DFT results

DFT-PBEsol gives ordered Zr1.5Ti1.5CN2 (space group Pmm2, #25) a V/N of 10.9 Å3/atom. DFT-PBEsol predicts that V2ZrTe4 (space group Cm, #8) has a V/N of 23.9 Å3/atom. BEEF-vdW gives ZrSc4S (space group C2/c, #15) (external pressure of 1 GPa) a V/N of 22.5 Å3/atom. PET-OMat-S (machine-learned potential) gives NaMg2AlSeS3 (space group Cm) (+2% biaxial strain in the (010) plane) a V/N of 24.6 Å3/atom. DFT-r2SCAN predicts that FeNi9Li2 (space group P4/mmm) has a V/N of 10.7 Å3/atom. PET-OMat-S (machine-learned potential) gives ZrLaN2 (space group P4/mmm, #123) a V/N of 15.2 Å3/atom. rMS-RPBEl predicts that ordered Mg0.5Hg0.5S (space group P3m1, #156) has a V/N of 25.0 Å3/atom. DFT-PBEsol predicts that MnGe (space group P6/mmm, #191) (ferromagnetic order) has a V/N of 14.5 Å3/atom. PET-OMAD-S (machine-learned potential) gives InCs2Sb (space group P2_1/m, #11) ([010] axis strained uniaxially by +0.5%) a V/N of 46.8 Å3/atom. SG4 gives VMo3 (space group Fm-3m) (at 2.5 GPa) a V/N of 14.6 Å3/atom. HSE06+D3 gives C2H8N2 (space group P2_1/c, #14) (external pressure of 3 GPa) a V/N of 6.1 Å3/atom. In experiments on C2H8N2 (P21/c) at ambient pressure, the volume is 7.22 Å³/atom (296 K, diffraction). DFT-r2SCAN predicts that NiAgAl2 (space group Imm2) has a V/N of 14.2 Å3/atom. DFT-r2SCAN predicts that LaGaBi2 (space group P6/mmm) has a V/N of 29.7 Å3/atom. Experiment gives it a volume of 29.10 Å³/atom (295 K, diffraction). PET-MAD-S 1.6 (machine-learned potential) predicts that ordered Na0.5Li0.5Sn2Cl5 (space group I422, #97) (external pressure of 2 GPa) has a V/N of 24.0 Å3/atom. rev-vdW-DF2 gives ZrW2S2Se4 (space group P3m1, #156) a V/N of 21.4 Å3/atom. DFT-PBEsol gives Y4Ir3Au (space group P4/mmm) (at 1.5 GPa) a V/N of 19.9 Å3/atom. DFT-r2SCAN gives SnPb4Se2Te3 (space group R3m, #160) (external pressure of 4 GPa) a V/N of 29.9 Å3/atom. PET-OMat-S (machine-learned potential) predicts that NiLa2Si3 (space group P-62m, #189) has a V/N of 20.7 Å3/atom. DFT-r2SCAN predicts that In4AgNi7 (space group Imm2, #44) (external pressure of 7.5 GPa) has a V/N of 13.7 Å3/atom. SG4 predicts that TlY2RbSe4 (space group P-6m2, #187) ((11-20) biaxial strain, ε = +2%) has a V/N of 29.4 Å3/atom. PET-OMat-S (machine-learned potential) predicts that W2MoC (space group Cmcm, #63) has a V/N of 13.1 Å3/atom. MACE-MPA-0 (machine-learned potential) gives NbCrB2 (space group Amm2) a V/N of 10.1 Å3/atom. rev-vdW-DF2 predicts that BiCl3 (space group Pmmn) has a V/N of 28.3 Å3/atom. Measurements on BiCl3 (Pna21) find a volume of 27.58 Å³/atom (diffraction). rVV10 gives C3H7PO2 (space group P-1) (at 4 GPa) a V/N of 8.2 Å3/atom. WC gives MgTl2Cl2I2 (space group I4/mmm, #139) (external pressure of 1.5 GPa) a V/N of 28.8 Å3/atom. DFT-PBEsol gives AuCuSr4As2 (space group P4/mmm, #123) (P4/mmm ordered phase, 67% dissimilar pairs) a V/N of 26.3 Å3/atom. PBEsol+U predicts that ordered Hg0.25Zn0.75Se (space group P-4m2, #115) has a V/N of 23.9 Å3/atom. DFT-PBEsol gives AgLa2Si (space group Fm-3m, #225) a V/N of 25.4 Å3/atom. DFT-r2SCAN gives alpha-NbO2 (space group I41/a) (at 6 GPa) a V/N of 11.5 Å3/atom. In the lab, NbO2 (I41/a) at ambient pressure shows a volume of 11.72 Å³/atom (diffraction). r2SCAN+D3(BJ) gives Hf3Zr2Se7Te3 (space group P3m1) a V/N of 26.9 Å3/atom. PET-OMat-S (machine-learned potential) gives hexagonal La2O3 a V/N of 16.6 Å3/atom. Experimentally, La2O3 (Ia-3) has a volume of 18.62 Å³/atom (diffraction). PET-MAD-S 1.6 (machine-learned potential) gives ordered Hf0.25Zr0.25Ti0.5PdCuGa (space group I-42m, #121) (external pressure of 5 GPa) a V/N of 14.4 Å3/atom.